Computed values

Within DFT-HSE06, Eu₂SbH (P4/nmm) is found to have a calculated direct band gap of 0.61 eV.
Within GW (G₀W₀@r²SCAN), YPO₄ (P2₁/c) is found to have a calculated direct band gap of 8.98 eV, a quasiparticle weight at the valence band maximum of 0.80, a quasiparticle weight at the conduction band minimum of 0.85, a calculated Eg (with SOC) of 8.96 eV and a calculated min. direct gap (incl. SOC) of 8.98 eV. Experimentally, YPO4 (I41/amd) has an optical gap of 8.55 eV (powder, 7 K, exciton peak in VUV luminescence excitation spectrum).
Fr₂HgTe₂ (C2/m) was studied in DFT-HSE06, where its calculated direct band gap equals 2.37 eV, its calculated Eg (with SOC) equals 1.97 eV and its calculated min. direct gap (incl. SOC) equals 2.21 eV.
K₂Li₂PuS₄ (C2/m) was studied in DFT-HSE06, where its calculated direct band gap equals 2.08 eV.
Within DFT-HSE06, Gd₇CoI₁₂ (P1) is found to have a calculated direct band gap of 0.48 eV and a calculated Eg (with SOC) of 0.47 eV.
BaNdAuSe₂S (Cmcm) was studied in r²SCAN+rVV10 (remark: 4f levels left out), where its calculated direct band gap equals 1.66 eV, its calculated Eg (with SOC) equals 1.40 eV and its calculated min. direct gap (incl. SOC) equals 1.62 eV.
SmCuO2 (R-3m) was studied in DFT-HSE06 (remark: 4f levels left out), where its calculated direct band gap equals 3.89 eV.
Within DFT-HSE06, C4H5N3 (C2/c) is found to have a calculated direct band gap of 3.85 eV and a calculated Eg (with SOC) of 3.69 eV.
C₁₂H₁₂Br₄N₂O₄ (C2/c) was studied in DFT-HSE06, where its calculated direct band gap equals 4.63 eV and its calculated Eg (with SOC) equals 4.52 eV.
C₁₆H₁₆BClFeO₃ (P-1) was studied in r²SCAN+rVV10, where its calculated direct band gap equals 3.81 eV.
Within DFT-HSE06, Sr₂SiS₄ (Pnma) is found to have a calculated direct band gap of 4.01 eV and a calculated Eg (with SOC) of 4.01 eV. Measurements on Sr2SiS4 (P21/m) find an optical gap of 4.35 eV (roughly, the onset of absorption, at an unstated temperature, by diffuse reflectance, on a powder). Measurements on Sr2SiS4 (monoclinic P21/m) find a band gap of 4.35 eV (powder, diffuse reflectance).
Ag₂CuPdCl₆ (P1) was studied in r²SCAN+U+rVV10, where its calculated direct band gap equals 0.58 eV.
Within DFT-HSE06, Li2Ni5O10 (C2/m) is found to have a calculated direct band gap of 2.42 eV.
CaLaCuGaO₅ (Cm) was studied in DFT-HSE06, where its calculated direct band gap equals 3.65 eV.
Tl₂YBiS₄ (P2/m) was studied in DFT-HSE06, where its calculated direct band gap equals 1.72 eV, its calculated Eg (with SOC) equals 0.84 eV and its calculated min. direct gap (incl. SOC) equals 1.08 eV.
CsEuS₂ (R-3m) was studied in DFT-HSE06, where its calculated direct band gap equals 1.51 eV.
Within r²SCAN+rVV10, Li₂NbI₆ (R-3) is found to have a calculated direct band gap of 0.28 eV and a calculated Eg (with SOC) of 0.18 eV.
KCuFe(PO₄)₂ (P2₁/c) was studied in DFT-HSE06, where its calculated direct band gap equals 3.85 eV.
Na₃Cd₂CoO₆ (C2/m) was studied in DFT-HSE06, where its calculated direct band gap equals 0.61 eV.
SeO2 (P41212) was studied in DFT-HSE06, where its calculated direct band gap equals 3.72 eV and its calculated Eg (with SOC) equals 3.69 eV.
CsKGa₂Br₈ (R-3) was studied in DFT-HSE06, where its calculated direct band gap equals 4.94 eV, its calculated Eg (with SOC) equals 4.78 eV and its calculated min. direct gap (incl. SOC) equals 4.78 eV.
BaPm₂PtO₅ (P4/mbm) was studied in DFT-HSE06 (remark: 4f levels left out), where its calculated direct band gap equals 3.98 eV, its calculated Eg (with SOC) equals 3.69 eV and its calculated min. direct gap (incl. SOC) equals 3.82 eV.
C₁₈H₁₄O₄ (P-1) was studied in DFT-HSE06, where its calculated direct band gap equals 2.82 eV and its calculated Eg (with SOC) equals 2.76 eV.
NaLiCeSe₃ (P2₁/m) was studied in DFT-HSE06, where its calculated direct band gap equals 1.84 eV, its calculated Eg (with SOC) equals 1.55 eV and its calculated min. direct gap (incl. SOC) equals 1.68 eV.
AgCu₂SiF₈ (P-1) was studied in DFT-r2SCAN, where its calculated direct band gap equals 0.17 eV.
SrGeS₂ (C2/m) was studied in r²SCAN+rVV10, where its calculated direct band gap equals 0.47 eV.
Ba₂CrS₃ (Pnma) was studied in DFT-HSE06, where its calculated direct band gap equals 1.66 eV.
PdSbO₄ (P2/c) was studied in DFT-r2SCAN, where its calculated direct band gap equals 0.20 eV and its calculated Eg (with SOC) equals 0.16 eV.
KMn(SO₄)₂ (P-1) was studied in DFT-HSE06, where its calculated direct band gap equals 3.01 eV.
ScInO3 (P63/mmc) was studied in DFT-r2SCAN, where its calculated direct band gap equals 2.96 eV.
Within GW (G₀W₀@HSE06), Pb₃SnTe₄ (Pm-3m) is found to have a calculated direct band gap of 0.48 eV, a quasiparticle weight at the valence band maximum of 0.77 and a quasiparticle weight at the conduction band minimum of 0.77.
CaPdO3 (Pnma) was studied in DFT-HSE06, where its calculated direct band gap equals 1.70 eV and its calculated Eg (with SOC) equals 1.56 eV.